Compound & Symmetry & System & Theory & Remark & Result & experiment \\
\hline
In3VNi2Se6 & P-62m, #189 & - & r2SCAN meta-GGA & doubtful: the cell and its end members may not have kept one structure & energy of mixing from InVSe2 and InNiSe2 in the P-6m2 structure 29.56 meV/atom & - \\
ZrZn3 & P6_3/mmc, #194 & - & BLYP & - & density of states within about 0.2 eV of the Fermi level 0.414 states/eV per atom & - \\
CsLaS2 & R-3m & - & LDA (VWN) & - & theoretical band gap 2.27 eV & - \\
wurtzite boron phosphide & P6_3mc, #186 & +0.5% (10-10) biaxial strain & DFT-LDA & - & theoretical band gap 0.91 eV & unstrained BP (F-43m): band gap 2.1 eV (indirect) \\
NaAg3HfS4 & P-43m, #215 & +3.38% shear deformation between [001] and [110] & GGA-PBEsol & - & energy relative to the unstrained cell 0.858 meV/atom; shear stress 0.335 GPa & - \\
BiTeF & P6_3mc, #186 & +1% (0001) biaxial strain & PBE0-1/3+SOC & - & theoretical smallest direct gap 2.297 eV; energy relative to the unstrained cell 1.406 meV/atom; mean in-plane stress, positive in tension 0.771 GPa & - \\
zinc-blende SiGe & F-43m & - & rSCAN & - & formation energy 0.02 eV per atom & - \\
titanium monosilicide (TiSi) & Cmcm, #63 & - & GGA-PBEsol & - & transverse speed of sound in a polycrystal 4.725 km/s; elastic Debye temperature 639.6 K & - \\
Ag2GeS2Te & Cmc2_1, #36 & +4.5% shear deformation between [010] and [001] & GGA-PBEsol & - & lowest optical phonon at the zone centre (negative if imaginary) 22.11 cm⁻¹ & - \\
aluminum nitride (AlN) & F-43m, #216 & +1.5% (001) biaxial strain & GGA-PBEsol & - & energy relative to the unstrained cell 3.734 meV/atom; mean in-plane stress, positive in tension 3.786 GPa & - \\
ZrInSeS & R3m, #160 & - & optB88-vdW & - & formation energy -1.23 eV per atom & - \\
In2SnS & I-42d, #122 & - & WC & doubtful: it includes the strain energy of another functional's geometry & formation energy -0.18 eV per atom & - \\
Ti6BSb2 & P-62m & - & DFT-LDA & - & volume 15.9 Å³ per atom & - \\
titanium dioxide-II & Pbcn, #60 & uniaxial strain ε = +2.4% along [010] & mBEEF & - & volume 10.3 Å³ per atom & unstrained TiO2 (P42/mnm): volume 10.41 Å³/atom (diffraction) \\
AgCu2AsS4 & I-42m, #121 & - & rev-vdW-DF2 & without LO-TO splitting & highest zone-center phonon frequency 311 cm⁻¹ & - \\
Nb3VC2Si2 & Pm, #6 & - & r2SCAN meta-GGA & - & mean distance from the Nb site to its 3 nearest neighbours 2.187 Å & - \\
Ba2Ni2SnSbGe4 & Amm2, #38 & - & r2SCAN meta-GGA & - & theoretical band gap 0.00 eV & - \\
Co2AlGe2 & P-3m1, #164 & -2% (0001) biaxial strain & r2SCAN meta-GGA & - & volume 12.9 Å³ per atom & - \\
BaScAgSe3 & Cmcm & - & HSE06 hybrid DFT & - & theoretical smallest direct gap 2.014 eV & - \\
Nb4Cu & C2/m, #12 & - & MACE-MPA-0 (machine-learned potential) & - & lowest optical phonon at the zone centre (negative if imaginary) 91.76 cm⁻¹ & - \\
BeAg2TiSe4 & I-4 & - & AM05 & - & volume 22.7 Å³ per atom & - \\
ordered SnS0.2Se0.4Te0.4 & R3m, #160 & - & HSE06 hybrid DFT & - & volume 29.1 Å³ per atom & - \\
L12 TiRh3 & - & uniaxial strain ε = -1.5% along [001] & rMS-RPBEl & - & volume 13.9 Å³ per atom & unstrained TiRh3 (Pm-3m): volume 13.96 Å³/atom (diffraction) \\
anti-CdI2-type dititanium oxide & - & +1.5% shear deformation between [11-20] and [1-100] & GFN1-xTB (tight binding) & - & density of states within about 0.2 eV of the Fermi level 2.290 states/eV per atom; mean Fermi velocity 0.797 10⁵ m/s; energy relative to the unstrained cell 0.564 meV/atom; shear stress 0.985 GPa & - \\